Simulation summary

compound	symmetry	system	method	formation enthalpy [eV atom⁻¹]	lab value
Sr7CuSn8O24	P4mm	-	r2SCANh	-2.31	-
Cs3Pd3In5	P-6m2, #187	-	r2SCAN+rVV10	-0.35	-
LaSmGaAlO6	Pc, #7	-	r²SCAN	-3.28	-
Nb6Pd16Al7	Fm-3m, #225	-	LDA	-0.57	-
Ta4WC4	Pnma, #62	-	r²SCAN	-0.58	-
Mn2Ni4InGa	P4/mmm	-	r²SCAN	-0.30	-
In2GaAs3	Imm2, #44	-	r²SCAN	-0.40	-
Sr2GdOsO6	C2/m, #12	-	r²SCAN	-2.70	-
Ra2GeO4	Pnma, #62	-	r²SCAN	-2.62	-
Ba2Ti3O8	C2/m, #12	-	r²SCAN	-3.34	-
FeNiB2	Amm2	-	r²SCAN	-0.27	-
hexagonal Be3N2	-	-	r2SCAN+rVV10	-1.23	formation enthalpy -136.5 kcal/mol (β, hexagonal, 298 K)
thortveitite-type Mn2P2O7	-	-	r2SCAN+U	-2.46	-
La3GdW6O24	P1	-	r²SCAN	-2.83	-
SrZr2N3	P63mc, #186	-	r²SCAN	-1.63	-
Rb10LaIr9O30	R-3m	-	r²SCAN	-1.32	-
Y5Se2S5	C2/m, #12	-	PBEsol	-2.09	-
PdPtIn2	P4/mmm, #123	-	r²SCAN	-0.52	-
Li3La3W2O12	Ia-3d	-	r²SCAN	-2.99	-
Ti25Pd27Sn26	R3, #146	-	r²SCAN	-0.60	-
Nb11WB12O	Amm2, #38	NM calculation	r²SCAN	-0.79	-
TiO2	Pnnm, #58	-	r²SCAN	-3.23	TiO2 (rutile, P42/mnm): formation enthalpy -945 kJ/mol (298 K)
PdGa	P213	-	r²SCAN	-0.66	formation enthalpy -143 kJ/mol (give or take 0.024, by high-temperature direct synthesis calorimetry)
TbNi2Si3	I4/mmm	-	r²SCAN	-0.72	-
Ba23Sr6BeO30	P1, #1	-	PBE0	-2.60	-
Li3CuMo2O8	R3, #146	-	r2SCAN+U	-2.00	-
LaPaO4	I41/amd, #141	-	r²SCAN	-3.95	-
Ag2Ta4O11	R-3c	-	r2SCAN+rVV10	-2.64	-
HfV2N3	P2/c	-	r²SCAN	-1.46	-
B15PN16	P-3m1, #164	-	HSE06+D3	-1.24	-
Cs3Pt2Se4	C2/c, #15	-	PBEsol	-0.79	-
Sr3Mg5Se8	R-3m	-	r2SCAN+rVV10	-1.76	-